DFT results

| Compound | Space group | System | Functional | Volume [Å³ per atom] | measured |
|---|---|---|---|---|---|
| zinc-blende InP | F-43m | - | PET-OMat-S+D3(BJ) (machine-learned potential) | 26 | volume 25.41 Å³/atom (diffraction) |
| tetragonal aluminum indium nitride Al5InN6 | P4/mmm, #123 | - | PET-MAD-S 1.6 (machine-learned potential) | 9 | - |
| cubic yttrium thallium phosphide Y3TlP4 | Pm-3m, #221 | - | DFT (r2SCAN) | 23 | - |
| diopside (CaMgSi2O6) | C2/c, #15 | uniaxial strain ∥ [010]: -0.75% | DFT-PBE | 11 | unstrained CaMgSi2O6 (C2/c): volume 10.98 Å³/atom (diffraction) |